Simulation summary

crystal	space group	system	theory	remark	volume [Å³/atom]	experiment
monoclinic As6GaIn5	Cm, monoclinic	-	AM05	-	28	-
hexagonal Se6SiW6Zn	P-6, hexagonal	-	WC	-	18	-
tetragonal Fe2O6PbSn	P4/mmm, tetragonal	-	PBEsol	-	11	-
monoclinic Nb2S5	C2/m, monoclinic	-	PBEsol	-	24	-
trigonal C2SiTaZr2	P3m1, trigonal	-	PET-OMat-S (machine-learned potential)	-	14	-
half-Heusler titanium cobalt antimonide	F-43m, cubic	(111) plane strained biaxially by +1.2%	PBE	-	17	-
AuNiIn	P63/mmc	-	SevenNet-l3i5 (machine-learned potential)	-	17	-
rhombohedral Na2O3S3V2	R3m, rhombohedral	-	SevenNet-l3i5 (machine-learned potential)	-	15	-
orthorhombic AuPb2Sn2	Aea2, orthorhombic	-	PBE	-	28	-
NaLaSn2O6	I-42m	+1% biaxial strain in the (110) plane	PBEsol	-	13	-
cubic iron chromite	Fd-3m, cubic	-	r²SCAN	-	10	volume = 10.50 Å³/atom (diffraction)
orthorhombic HgMg3STe3	Pmm2, orthorhombic	-0.5% strain applied along the [100] axis	PBEsol	-	31	-
tetragonal NiRuTiW	P4mm, tetragonal	-	PET-OMat-S (machine-learned potential)	-	14	-
monoclinic CdO7V2Zn	C2, monoclinic	(001) plane strained biaxially by +2.25%	PET-OMat-S (machine-learned potential)	-	14	-
rhombohedral CoCuSi4	R-3m, rhombohedral	(0001) plane strained biaxially by +3%	PBE	-	14	-
monoclinic BrGa2Sb	Cm, monoclinic	-	PBE+D3(BJ)	-	28	-
tetragonal O6SnSrTi2	P4/mmm, tetragonal	-	SevenNet-0+D3(BJ) (machine-learned potential)	-	12	-
monoclinic gadolinium oxide	C2/m, monoclinic	(001) plane strained biaxially by -1.2%	CHGNet 0.3.0 (machine-learned potential)	-	15	unstrained Gd2O3 (Ia-3): volume = 15.70 Å³/atom (diffraction)
tetragonal BiGeScTe4	I-4m2, tetragonal	-	PBEsol	-	31	-
cubic ordered AlP0.25As0.75	P-43m, cubic	+2% strain applied along the [001] axis	PET-OMat-S (machine-learned potential)	-	23	-
cubic strontium chromium rhenium oxide	Fm-3m, cubic	(001) plane strained biaxially by +1%	PBE	doubtful	12	-
zincblende titanium carbide	-	-	PBEsol	-	13	TiC (Fm-3m): volume = 10.13 Å³/atom (diffraction)
trigonal Cd3SSe2	P3m1, trigonal	-	Stillinger-Weber (force field)	-	27	-
A15 Cr3Os	-	-	PET-OMAD-S (machine-learned potential)	-	12	volume = 12.79 Å³/atom (diffraction)